Q: What does AM05 give for a neutral In-site vacancy in tetragonal Mg7Au2In (I4/mmm, No. 139) (50-atom supercell, elemental reference states) (remark: doubtful: it includes the strain energy of another functional's geometry)?
A: The formation energy is 1.64 eV.

Task: estimate the SevenNet-l3i5 (machine-learned potential) result for monoclinic Ba2CaTaO6 (C2/m, No. 12).
Answer: lowest optical phonon at the zone centre (negative if imaginary) 51.22 cm⁻¹

Task: estimate the DFT (PBEsol) result for H at the O position in rocksalt baria (Fm-3m, No. 225) (1/16 substitution) (remark: doubtful).
Answer: substitution energy 4.41 eV

Q: What does HSE06 hybrid DFT give for Co at the Cu position in tetragonal Cu6GaO8 (I4/mmm, No. 139) (1/12 substitution) (remark: doubtful: the cell isn't fully relaxed)?
A: The substitution energy is -7.52 eV.

Q: What does rev-vdW-DF2 give for a (101)-oriented film of Zr4GaSi (approximately 8 Å thick, indexed in the unit cell of the ordered structure)?
A: The work function is 3.73 eV.

Q: What does r2SCAN+SOC give for the monoclinic Zn2Ga2Al3(100) surface (C2/m, No. 12) (slab thickness = 5.7 Å)?
A: The theoretical band gap is 0.00 eV.

Task: estimate the DFT (PBEsol) result for the (001) facet of tetragonal cadmium monosulfide (CdS) (P42/mnm, No. 136) (slab thickness = 10.4 Å).
Answer: electron affinity 4.35 eV
Experiment gives CdS (P63mc) an electron affinity of 4.5 eV (n-type).

Task: estimate the HSE06 hybrid DFT result for the trigonal Co2NiCu3(11-20) surface (P3m1, No. 156) (slab thickness = 4.9 Å).
Answer: density of states within about 0.2 eV of the Fermi level 0.262 states/eV per atom and largest spin moment on one atom 2.190 μB

Q: What does r2SCAN0 give for tetragonal MgHgPbSiP4 (I-4, No. 82)?
A: The theoretical band gap is 2.26 eV.

Q: What does HISS give for a neutral Cr-site vacancy in monoclinic Ca2CrNbO6 (P21/c, No. 14) (supercell size: 40 atoms) (remark: not the ground state)?
A: The theoretical widest gap near the Fermi level is 2.649 eV, the theoretical gap between filled and empty levels is 2.649 eV, the net spin moment of the cell is 6 μB and the largest spin moment on one atom is 1.796 μB.

Task: estimate the BEEF-vdW result for tetragonal Sr4Pd6Zn2Al7Ga (I-42m, No. 121) (remark: doubtful: it includes the strain energy of another functional's geometry).
Answer: formation energy -0.58 eV per atom

Q: What does HSEsol give for the tetragonal ordered PbS0.5Se0.5(001) surface (I41/amd, No. 141) (slab thickness = 9.0 Å)?
A: The theoretical band gap is 1.11 eV.
Experimentally, bulk PbS0.5Se0.5 (alloy, Fm-3m) has a band gap of 0.33 eV (300 K).

Task: estimate the PET-OMat-S (machine-learned potential) result for rhombohedral CuInSn (R-3m, No. 166) (remark: without LO-TO splitting).
Answer: highest zone-center phonon frequency 143 cm⁻¹

Task: estimate the WC result for a (010)-oriented film of TiPt2 (thickness ~8 Å, Ag replacing the outermost Pt atoms).
Answer: net magnetic moment 0.19 μB per atom

Task: estimate the r2SCAN meta-GGA result for the (100) surface of BaRuIrGe2 (I-4m2) (12.8 Å film).
Answer: density of states within about 0.2 eV of the Fermi level 0.448 states/eV per atom

Task: estimate the HSE06 hybrid DFT result for As substituting for Al in AgAlO2 (P63/mmc) (1 in 8).
Answer: lattice constant a 2.934 Å, lattice constant c 12.27 Å, mean distance from the doped site to its 6 nearest neighbours 2.075 Å and change in volume per atom 3.646 %

Q: What does SevenNet-0 (machine-learned potential) give for Mg11YCu (C2/m)?
A: The formation energy is -0.02 eV per atom.

Q: What does DFT (PBEsol) give for Ge substituting for N (site 1 of 2) in alpha-SrCN2 (Pnma) (1 in 16)?
A: The net spin moment of the cell is 1 μB and the largest spin moment on one atom is 0.100 μB.

Q: What does DFT-LDA give for the (110) surface of NbRuNiAl (F-43m) (8.6 Å film) (remark: doubtful: it includes the strain energy of another functional's geometry)?
A: The surface energy is 2.21 J/m².

Task: estimate the HSE06 hybrid DFT result for a neutral P-site vacancy in rhombohedral La3P2 (R-3m, No. 166) (35-atom supercell, P-rich conditions) (remark: doubtful: it includes the strain energy of another functional's geometry).
Answer: formation energy 4.20 eV

Q: What does r2SCAN+rVV10 give for Br at the S position (8-fold site) in hexagonal Rb6HgS4 (P63mc, No. 186) (1/16 substitution) (remark: doubtful: the moment doesn't fit the electron count, so bands are partly filled on this k-mesh)?
A: The net spin moment of the cell is 0.556 μB and the largest spin moment on one atom is 0.016 μB.

Task: estimate the r2SCAN meta-GGA result for Cr substituting for Ti in B2 TiCo (Pm-3m) (1 in 16).
Answer: substitution energy 0.66 eV

Q: What does r2SCAN meta-GGA give for the trigonal Ba5Sr2Au2(11-20) surface (P-3m1, No. 164) (slab thickness = 8.9 Å)?
A: The mean distance to the nearest neighbour is 3.676 Å, the distance between the film's outermost nuclei is 7.053 Å and the shortest distance between two atoms is 3.189 Å.

Task: estimate the revTPSS result for triclinic Ag2Pd4Al (P1, No. 1).
Answer: density of states within about 0.4 eV of the Fermi level 0.443 states/eV per atom